First-principles data

SnHfS2Se2 (P3m1, No. 156)
functional: rev-vdW-DF2
average volume per atom: 24.1 Å3/atom

Pt2MoTa (Pmm2, No. 25)
functional: r2SCAN meta-GGA
average volume per atom: 15.6 Å3/atom

TiZrMoHfO8 (P2, No. 3)
functional: DFT-LDA
average volume per atom: 12.7 Å3/atom

ZnAg2C4N4S4 (C2/c, No. 15), +0.75% [100] uniaxial strain
functional: DFT (PBEsol)
average volume per atom: 20.1 Å3/atom
measured: unstrained ZnAg2C4N4S4 (C2/c): volume = 19.50 Å³/atom (178 K, diffraction)

ZrAl3-type TlPd3, (110) biaxial strain, ε = +1%
functional: DFT (PBEsol)
average volume per atom: 16.3 Å3/atom

PdCo (Pm, No. 6)
functional: MEAM (force field)
average volume per atom: 13.1 Å3/atom

ordered Si0.5Sn0.5 (Cm, No. 8)
functional: MACE-MPA-0+D3(BJ) (machine-learned potential)
average volume per atom: 26.4 Å3/atom

AuCu3-type YSn3 (Pm-3m), -2.4% uniaxial strain along [111]
functional: DFT (PBEsol)
average volume per atom: 24.9 Å3/atom

hexagonal WC (P-6m2, No. 187), (0001) biaxial strain, ε = +1.5%
functional: PET-OMAD-S (machine-learned potential)
average volume per atom: 10.6 Å3/atom
measured: unstrained WC (P-6m2): volume = 10.38 Å³/atom (diffraction)

GeSi3 (Imm2), +1.5% biaxial strain in the (010) plane
functional: Tersoff (force field)
average volume per atom: 21.1 Å3/atom

cubic ZrPbO3, optimization started from an orthorhombic Pmmm cell
functional: DFT (PBE)
average volume per atom: 14.6 Å3/atom
measured: ZrPbO3 (Pbam): volume = 14.25 Å³/atom (300 K, diffraction)

TiO2(B) (C2/m, No. 12), (001) biaxial strain, ε = +3%
functional: GFN1-xTB (tight binding)
average volume per atom: 11.0 Å3/atom
measured: unstrained TiO2 (P42/mnm): volume = 10.40 Å³/atom (diffraction)